DFT results

## Sc3RhGaAl2Sn2, (010) film, about 12 Å thick ({10-10} on the underlying hexagonal axes), with Zr for the outermost Sc
HSE06 results
vacuum work function: 3.78 eV

## Sn₃Cu₁₀ (P6₃/m, No. 176), Al atom occupying a Sn lattice site (Al_Sn), 1 out of 6
MS0 results
remark: doubtful
DOS within ~0.4 eV of EF: 0.222 states/eV per atom

## Ta2CoSi2 (C2/m), (100) surface, 8.4 Å film
PBEsol results
E_surf: 2.82 J m⁻²

## ScLaC (Pmmn, No. 59), (010)-oriented surface, 9.2 Å slab
PBEsol results
E_surf: 0.93 J m⁻²

## GaCo₂Y₂ (Cmmm, No. 65)
MACE-MPA-0 (machine-learned potential) results
E_f: -0.38 eV per atom

## Ca3Mn2O7 (Cmc21)
r²SCAN results
remark: not the ground state
cell length a: 19.31 Å
lattice parameter b: 5.240 Å
c-axis length: 5.248 Å
experiment: a = 5.242, b = 5.24, c = 19.354 Å (Ruddlesden-Popper n=2, polar orthorhombic A2_1am, ceramic, 207 K, A2_1am setting, powder XRD, on the paper's own axes)

## NiCu₂O₃ (Pmmn, No. 59), (010)-oriented surface, 18.7 Å slab
PBEsol results
remark: not the ground state
calculated energy gap: 0.00 eV

## Ga₆YCa₂ (P6/mmm, No. 191)
r²SCAN results
remark: doubtful: it includes the strain energy of another functional's geometry
E_f: -0.60 eV per atom